DFT results

ScInSe2 (P-3m1, no. 164)
functional: DFT (r2SCAN)
calculated density: 5.077 g/cm³
mean nearest-neighbor separation: 2.868 angstrom
a-axis lattice constant: 3.911 angstrom
c-axis length: 7.844 angstrom
mean bond length between the Se site and its 3 nearest neighbours: 2.727 angstrom

Ru2PtAl3 (Cmmm, no. 65)
functional: MACE-MPA-0 (machine-learned potential)
isotropic shear modulus μ (Hill approximation): 120.5 GPa
Hill Young's modulus EH: 306.0 GPa
Poisson's ratio (Voigt–Reuss–Hill average): 0.270
polycrystalline longitudinal sound velocity: 6.294 km s⁻¹
polycrystalline transverse sound velocity: 3.532 km s⁻¹
Debye temperature from elastic wave velocities: 489.0 K

CoB2SnO6 (R-3, no. 148)
functional: PBEsol+DMFT
long-time d-shell moment in the paramagnet (maximum over sites): 2.882 Bohr magnetons
maximum equal-time d-shell moment: 2.903 Bohr magnetons

Sc2TaCo (Imm2, no. 44)
functional: r2SCAN+rVV10
DOS within ~0.2 eV of EF: 0.713 states/eV per atom
mean Fermi velocity ⟨vF⟩: 3.080 10⁵ m/s

Fe5Pt2PdNi2 (P4/mmm)
functional: DFT (PBEsol)
formation enthalpy: -0.08 eV/atom

ZnAl2Se4 (zinc aluminum selenide) (R-3m, no. 166)
functional: DFT (LDA)
theoretical lowest direct band-gap energy E_dir: 0.920 eV
experiment: ZnAl2Se4 (I-4): band gap 3.52 eV (at 13 K, by optical spectroscopy, on a single crystal)

CeY2In3 (P4/mmm, no. 123)
functional: DFT (PBEsol)
theoretical electronic band gap: 0.00 eV

C26H10N4 (P-1, no. 2), at 6 GPa
functional: EV93
theoretical electronic band gap: 0.46 eV

C4Br4S3 (P-1, no. 2)
functional: PBEsol+D3(BJ)
formation enthalpy: 0.01 eV/atom

NiAuSn8 (C222, no. 21)
functional: PET-OMat-S (machine-learned potential)
compression modulus: 49 GPa

Ni2GaS4 (Fd-3m)
functional: LDA (VWN)
DOS within ~0.4 eV of EF: 0.681 states/eV per atom

gamma-zirconium monohydride
functional: rSCAN
remark: doubtful
mean Fermi velocity ⟨vF⟩: 3.439 10⁵ m/s

TiPd2O6 (P-31m, no. 162), constrained to the ZrPd2O6 lattice
functional: hybrid DFT (HSE06)
theoretical lowest direct band-gap energy E_dir: 2.192 eV
isotropic shear modulus μ (Hill approximation): 97.42 GPa
Hill Young's modulus EH: 242.7 GPa
C11: 325.4 GPa
C12: 96.22 GPa
C13: 100.6 GPa

Co3Pd5 (P4/mmm, no. 123), (001)-plane biaxial strain: +3%
functional: TM
net spin moment: 0.94 μB per atom

Cs2TiBr4I2 (Immm, no. 71)
functional: PET-OMat-S (machine-learned potential)
remark: without LO-TO splitting
maximum zone-center phonon frequency (no LO-TO splitting): 246 1/cm

Bi2Sb4SeTe8 (Cm, no. 8), (001)-plane biaxial strain: +3.6%
functional: DFT (LDA)
remark: doubtful: the gap is so narrow that the bands may be crossed or inverted
theoretical electronic band gap: 0.08 eV